DFT results

Crystal  Space group  Case  Functional  Remark  Mean atomic volume [A^3/atom]  experiment
cubic AlF3  Pm-3m  -  r2SCAN  -  11.6  AlF3 (R-3c): volume 10.92 Å³/atom (diffraction)
trigonal InScAl2N4  P3m1  under biaxial strain of -1% in the (10-10) plane  rVV10  -  12.9  -
HfMoTi2O8  P2  -  PBE  -  12.6  -
monoclinic Sn3Ge3N8  Pm  under biaxial strain of +0.75% in the (100) plane  SevenNet-l3i5+D3(BJ) (machine-learned potential)  -  14.7  -
hexagonal NbReS4  P-6m2  -  PBE+D3(BJ)  -  17.7  -
tetragonal CsRb3Cl2Br2  I4/mmm  -  LDA  -  36.5  -
wurtzite ZnTe  -  -  PBE+D3(BJ)  -  28.0  volume 27.59 Å³/atom (diffraction)
orthorhombic AlB7P8  Pmm2  under 1 GPa pressure  GFN1-xTB (tight binding)  -  16.1  -
monoclinic Hf3VAlSi3  Pm  -  PET-OMat-S (machine-learned potential)  -  16.7  -
monoclinic GeSi3  P2/m  -  r2SCAN  -  20.7  -
orthorhombic Ag5CoSn2  Pmm2  -  vdW-DF  -  19.7  -
Mn2PBr  R3m  -  PBE  not the ground state  25.6  -
cubic KBH4  F-43m  +1% uniaxial strain along [110]  PBE  -  12.6  unstrained KBH4 (P42/nmc): volume 12.01 Å³/atom (diffraction)
wurtzite HgTe  -  under 0.5 GPa pressure  MS2  -  33.9  HgTe (F-43m) at ambient pressure: volume 34.01 Å³/atom (diffraction)
monoclinic YInAlN3  P21  -  PBE  -  14.5  -
rhombohedral Ti7NbC4  R3m  -  PBE  -  13.5  -
orthorhombic TiZrO4  Cmmm  -  WC  -  11.5  -
LuYAl2O6  P4/mmm  -  PBE  -  10.1  -
monoclinic Mo4S5Se3  Pm  under biaxial strain of -2.4% in the (001) plane  GFN1-xTB (tight binding)  doubtful: it relaxed to a cell whose proportions differ from the given one's by over 8%  18.0  -
trigonal SnSiGe2  P3m1  uniaxially strained by +1.2% along [1-100]  GFN1-xTB (tight binding)  -  25.6  -
rhombohedral WSeTe  R3m  -  LDA  -  21.9  -
monoclinic Cd2SnZnO4  Pm  -  MACE-MPA-0+D3(BJ) (machine-learned potential)  -  15.0  -
ZrSi2C3  I-4m2  -  r2SCAN  -  12.3  -
trigonal Au2Cu  P-3m1  under biaxial strain of +1.5% in the (0001) plane  PBE+D3(BJ)  -  15.8  -